First-principles data

Within DFT-LDA, ZnLi2Ge (space group F-43m) is found to have an atomic volume of 13.5 Å3/atom. As measured, ZnLi2Ge (F-43m) has a volume of 14.28 Å³/atom (diffraction).
ordered In0.5Ga0.5AlO3 (space group Cm) was studied in MACE-MPA-0 (machine-learned potential), where its atomic volume equals 11.3 Å3/atom.
AlGa3N2AsP (space group Cm) was studied in DFT-LDA, where its atomic volume equals 15.3 Å3/atom.
monoclinic zirconium(IV) oxide (space group P2_1/c) was studied in PET-OMat-S (machine-learned potential), where its atomic volume equals 12.0 Å3/atom. When ZrO2 (P21/c) is measured, the volume is 11.88 Å³/atom (diffraction).
V2TaMoO8 (space group Cm) was studied in DFT (PBE), where its atomic volume equals 12.8 Å3/atom.
VTi2HfO8 (space group Cm) was studied in DFT (PBE), where its atomic volume equals 12.7 Å3/atom.
B4PN3 (space group Pm-3m) was studied in DFT (PBE), where its atomic volume equals 7.0 Å3/atom.
Within r2SCAN meta-GGA, Sc2InGaO6 (space group R3) is found to have an atomic volume of 11.4 Å3/atom.
ordered Hf0.5Ti0.5O2 (space group I-4m2) was studied in DFT (PBE), where its atomic volume equals 12.8 Å3/atom.
Within SevenNet-l3i5 (machine-learned potential), Al3CuNi (space group P3m1) is found to have an atomic volume of 14.3 Å3/atom.
copper(II) aluminate spinel was studied in DFT (PBEsol), where its atomic volume equals 9.4 Å3/atom. Experimentally, it has a volume of 9.33 Å³/atom (diffraction).
Within MACE-MPA-0 (machine-learned potential), purple plague (Al2Au) (space group Fm-3m) is found to have an atomic volume of 18.5 Å3/atom. As measured, Al2Au (Fm-3m) has a volume of 18.00 Å³/atom (diffraction).
ordered Ge1.5Sn1.5N4 (space group C2) was studied in DFT (PBE), where its atomic volume equals 13.4 Å3/atom.
Within DFT (PBEsol), zircon-type LuPO4 (space group I41/amd) is found to have an atomic volume of 11.5 Å3/atom. Measurements on it find a volume of 11.44 Å³/atom (298 K, diffraction).
Within r2SCAN meta-GGA, ordered Si0.125Ge0.875 (space group Cm) is found to have an atomic volume of 22.4 Å3/atom.
Within DFT (PBEsol), HfVN2 (space group P-6m2) is found to have an atomic volume of 9.9 Å3/atom.